Formula & Symmetry & Functional & Atomic volume [Å³ per atom] & experimental value \\
\hline
Nb2Mo & I4/mmm & r2SCAN & 17 & - \\
LaCo$_2$Ga$_5$ & Immm & r2SCAN & 17 & - \\
PbMgF6 & R-3 & r2SCAN & 14 & volume = 13.88 Å³/atom (diffraction) \\
GdPt & Pnma & BEEF-vdW & 24 & volume = 22.25 Å³/atom (diffraction) \\